First-principles data

Task: estimate the optB88-vdW//r2SCAN+rVV10 result for the reaction [C2F3O2]* + Ru(tmm)(CO)3 → [C2F3O2]Ru(tmm)(CO)2* + CO (Ru(tmm)(CO)3 = tricarbonyl(trimethylenemethane)ruthenium) at a full inhibitor layer of CF3COOH (bound by CF3COOH + NH2* → C2O2F3* + NH3; 3.4 per nm²), less one molecule per cell, on a-Si3N4 with 4.3 NH2/nm² and 4.3 NH/nm² (lateral cell area: 1.16 nm²) (remark: not checked against measurements; its edge-sharing tetrahedra may be unusually reactive; one patch of a glass that a learned potential made; the separated products may be too high; the slab has a lower form).
Answer: E(separated products) − E(separated reactants) 0.83 eV

Task: estimate the r2SCAN+rVV10 result for the reaction Si-H + H2S → Si-SH + H2 of one molecule with one Si-H bond in hydrogenated amorphous silicon nitride (SiN:H) with 20% H (modelled as Si44N62H26) (at one 1.48 Å bond picked as typical, with the attacked Si bonded to 2 H and 2 N, and the leaving H to 1 Si) (remark: this method missed its lab check on reaction energies; the glass is a bond-switching model).
Answer: E(reacted glass) + E(gas-phase by-product) − E(pristine glass) − E(gas-phase reactant) 0.16 eV

Task: estimate the HSE06 (relaxed in HSE06) result for interstitial O in amorphous In-Ga-Zn oxide (In:Ga:Zn = 1:3:6) (at a site where it rests at charge 0 as a peroxide ion, with O bonded to Ga at 1.92 Å, Zn at 2.13 Å, Zn at 2.19 Å, and O bonded to Zn at 2.08 Å, Ga at 2.08 Å, Fermi level at the conduction band minimum, against ½O2) (remark: a learned potential made the glass; not checked against measurements, and a related check on crystals missed; one site in one model; a lower form of another sort isn't counted).
Answer: defect formation energy E^f[X^q] for q = -1 0.16 eV

Q: What does r²SCAN give for Pt2CdZn (P4/mmm)?
A: The lattice parameter a is 2.925 Å and the cell length c is 7.269 Å.
In experiments on Pt2CdZn (P4/mmm), a = 2.9, c = 7.24 Å (diffraction).

Q: What does CCSD(T)//ωB97X-D3(BJ) give for the gas-phase ion-pair formation e⁻ + AlMe2F → AlMe2⁺ + F⁻ + e⁻ (remark: not checked against measurements)?
A: The minimum energy thermochemically required for the reaction at 0 K is 9.79 eV.

Task: estimate the HSE06 on r2SCAN geometries result for an O atom (bonded to 4 Zn at 1.89 to 2.09 Å) in amorphous In-Ga-Zn-O (In:Ga:Zn = 5:1:6) (quenched, defect-free, sample ID 3) (remark: such values missed their lab check; a learned potential made the glass).
Answer: ¹⁷O C_Q -2.89 MHz

Task: estimate the one-shot HSE06 on r2SCAN+rVV10 orbitals and geometries result for a freestanding HfO2 membrane with (111) faces and 5 cation layers, derived from the polar oIII polymorph (Pca2_1) (polar axis along c, 6 H2O adsorbed on each surface per 45 Å² cell) (remark: this method missed its lab check; some molecules are loosely bound and turn easily; sensitive to the arrangement of H; the k-mesh can miss a band edge).
Answer: depth of the bulk valence band maximum below the vacuum level of the positive polar face 5.67 eV and depth of the bulk valence band maximum below the vacuum level of the negative polar face 8.71 eV

Task: estimate the r2SCAN-D4/SMD//B3LYP-D4 result for the aqueous cleavage of the Zn-O bond of Zn(OH)(H2O)2-OZn(OH)(H2O)2 (a cluster model of an oxide of In, Ga, Zn or Sn, such as IGZO or ITO) by acid hydrolysis with H3O⁺ (explicit solvation by 3 extra waters, 1 molar etchant, hydrolytic mechanism) (remark: this method missed its lab check; a structure keeps a stray imaginary mode; includes the metal's uptake of water; the metal may hold too few waters; forms with a further bridge, which can be much lower, were left out).
Answer: ΔG(separated reactants → reactant complex) at 25 °C -48.5 kJ mol⁻¹